DFT results

tetragonal AlB2N3 (I-4m2) was studied in PBEsol, where its average volume per atom equals 7.3 Å³/atom.

Within SevenNet-l3i5 (machine-learned potential), CaFe2PAs (I4mm) is found to have an average volume per atom of 15.8 Å³/atom.

Within RPBE, hexagonal close-packed zinc is found to have an average volume per atom of 15.8 Å³/atom. When it is measured, the volume is 15.21 Å³/atom (diffraction).

Within MACE-MPA-0+D3(BJ) (machine-learned potential), monoclinic antimony(III) oxide (P2_1/c) is found to have an average volume per atom of 17.1 Å³/atom. Experiment gives Sb2O3 (Fd-3m) a volume of 17.17 Å³/atom (diffraction).

Within PET-MAD-S 1.6 (machine-learned potential), CdZnMo2O8 (P2) is found to have an average volume per atom of 11.7 Å³/atom.

monoclinic Y3InO6 (Pc) was studied in MACE-MPA-0 (machine-learned potential), where its average volume per atom equals 14.1 Å³/atom.

cubic Ga4SbP3 (P-43m) was studied in PET-OMat-S (machine-learned potential), where its average volume per atom equals 23.0 Å³/atom.

monoclinic AlGa3NAs3 (Cm) was studied in PBE, where its average volume per atom equals 19.9 Å³/atom.

Within PBEsol, SrHf5 (P2/m) is found to have an average volume per atom of 24.2 Å³/atom.

Within PBE, orthorhombic SrLa2O4 (Cmcm) is found to have an average volume per atom of 17.7 Å³/atom.

orthorhombic ruthenium monophosphide (Pnma) was studied in PET-MAD-S 1.6 (machine-learned potential), where its average volume per atom equals 13.6 Å³/atom.

monoclinic SnSi3O8 (P2) was studied in SevenNet-l3i5 (machine-learned potential), where its average volume per atom equals 8.9 Å³/atom.

Within SevenNet-l3i5 (machine-learned potential), monoclinic MgZn2Al2Si3N8 (Pm) is found to have an average volume per atom of 10.7 Å³/atom.

Within PET-OMAD-S (machine-learned potential), orthorhombic MgAgN (Pnma) is found to have an average volume per atom of 13.0 Å³/atom.

cubic cesium iodide (Fm-3m) was studied in PBE, where its average volume per atom equals 60.7 Å³/atom. Experiment gives CsI (Pm-3m) a volume of 47.62 Å³/atom (diffraction).

Within LDA, cadmium telluride is found to have an average volume per atom of 33.1 Å³/atom. Experimentally, it has a volume of 34.01 Å³/atom (diffraction).

vacancy-ordered double perovskite Cs2SnCl6 (Fm-3m) was studied in rSCAN, where its average volume per atom equals 31.6 Å³/atom. Experiment gives it a volume of 30.78 Å³/atom (diffraction).

Within GFN1-xTB (tight binding), HfGeSi4N8 (Pm) is found to have an average volume per atom of 12.3 Å³/atom.

monoclinic InGa3AsPSb2 (Cm) was studied in SevenNet-l3i5 (machine-learned potential), where its average volume per atom equals 27.2 Å³/atom.

cubic TiPtSi (F-43m) was studied in PBE, where its average volume per atom equals 17.1 Å³/atom.

monoclinic TaNbC2 (C2/m) was studied in PBE, where its average volume per atom equals 11.2 Å³/atom.

NaCO2 (P21/c) was studied in r2SCAN, where its average volume per atom equals 11.6 Å³/atom. In experiments on it, the volume is 11.92 Å³/atom (295 K, diffraction).

InGa2AsSb2 (P3m1) was studied in MACE-MPA-0 (machine-learned potential), where its average volume per atom equals 29.9 Å³/atom.

CrB-type nickel monoboride was studied in SevenNet-0 (machine-learned potential), where its average volume per atom equals 8.0 Å³/atom. As measured, NiB (Cmcm) has a volume of 8.02 Å³/atom (diffraction).

Within PBE, monoclinic Co2Cu2In3Al3 (Pm) is found to have an average volume per atom of 16.5 Å³/atom.

Within PBE, cubic lithium antimonide is found to have an average volume per atom of 17.6 Å³/atom. As measured, it has a volume of 17.75 Å³/atom (diffraction).

rhombohedral Si7Ge (R3) was studied in LDA, where its average volume per atom equals 17.7 Å³/atom.

1T-niobium disulphide (P-3m1) was studied in r²SCAN+D3(BJ), where its average volume per atom equals 19.3 Å³/atom.

monoclinic InGaAl4N6 (Cm) was studied in PBE, where its average volume per atom equals 11.6 Å³/atom.

Within PBEsol, Ge2BiSbTe5 (Cm) is found to have an average volume per atom of 30.6 Å³/atom.

hexagonal Ga2TeSe (P6_3mc) was studied in LDA, where its average volume per atom equals 26.2 Å³/atom.

Within PET-OMAD-S (machine-learned potential), Zn8SeS3Te4 (I-4m2) is found to have an average volume per atom of 23.8 Å³/atom.